HLE17 predicts that L12 NbCo$_{3}$ has a computed E$_{g}$ of 0.00 eV.
HSE predicts that LaCePt$_{8}$ (P4/mmm) (superlattice, 1/1 stacking) has an average DOS within approximately ±0.4 eV of the Fermi level of 0.746 states/eV per atom.
In the lab, NdSF (P4/nmm) shows a volume of 17.76 Å³/atom (diffraction). r²SCAN predicts that PbFCl-type NdSF has a mean atomic volume of 17.8 Å^3/atom.
GGA-PBEsol gives HfTiCu3 (P21/m) (2 + 2 superlattice) a density ρ of 9.600 g/cm3, an average nearest-neighbor distance of 2.584 Å, a length of lattice vector a of 6.358 Å, a lattice constant b of 3.205 Å, a lattice parameter c of 14.16 Å and a β (conventional cell) of 90.18 deg.
OFR2 predicts that Hf$_{2}$Ta$_{2}$WRu (Pmm2) (superlattice, 2/2 stacking) has an average DOS within approximately ±0.4 eV of the Fermi level of 0.933 states/eV per atom.
WC predicts that ZrTaSiGe$_{3}$ (Pmm2) (superlattice, 2/2 stacking) has an average DOS within approximately ±0.4 eV of the Fermi level of 0.533 states/eV per atom.
r²SCAN gives Au$_{2}$Zn$_{3}$Cu$_{3}$ (Pmmn) (superlattice, 2/2 stacking) a formation enthalpy of -0.12 eV per atom.
r²SCAN predicts that FePd$_{5}$ (Cmmm) has an average DOS within approximately ±0.4 eV of the Fermi level of 0.762 states/eV per atom, a spin polarization near the Fermi level of -42.78 % and a largest local magnetic moment (spin contribution) of 3.542 μB.
SCAN+rVV10 gives Ti$_{2}$CrWMn$_{2}$ (P4mm) (superlattice, 1/1 stacking) an average DOS within approximately ±0.4 eV of the Fermi level of 0.568 states/eV per atom.
HSE06+D3 predicts that 4H-tin disulfide has a mean atomic volume of 23.5 Å^3/atom.
PBEsol+DMFT gives Co$_{3}$Pt (P4/mmm) a highest long-lived on-site d-electron moment in the paramagnetic (PM) phase of 0.992 μB, a maximum instantaneous local moment of a d shell of 1.698 μB and a m*/m$_{band}$ of 2.609.
LAK predicts that IrPtSi$_{2}$ (Pmc2$_{1}$) (superlattice, 1/1 stacking) (remark: doubtful: it includes the strain energy of another functional's geometry) has a formation enthalpy of -0.71 eV per atom.